First-principles data

Formula & Symmetry & measured & Theory & Result \\
\hline
tetragonal HfNi$_{6}$Al & P4/mmm & - & DFT (PBE) & cell volume per atom 12 Å³ per atom \\
LaAlPAs & Pmm2 & - & HSE06@PBE & calculated bandgap 0.8 eV \\
clinopyroxene MgGeO$_{3}$ & - & a = 9.604, b = 8.937, c = 5.16 Å (298 K, X-ray powder diffraction, on the paper's own axes); MgGeO3 (ilmenite, R-3): density = 4.97 g/cm³ & DFT (PBE) & lattice parameter a 9.751 Å; b-axis lattice constant 9.083 Å; lattice constant c 5.243 Å; mass density 4.225 g cm⁻³; mean nearest-neighbour distance 1.830 Å; lattice angle β of the conventional cell 101.1 ° \\
trigonal Zn$_{3}$SiS & P3m1 & - & DFT (PBEsol) & E$_{f}$ -0.1 eV/atom \\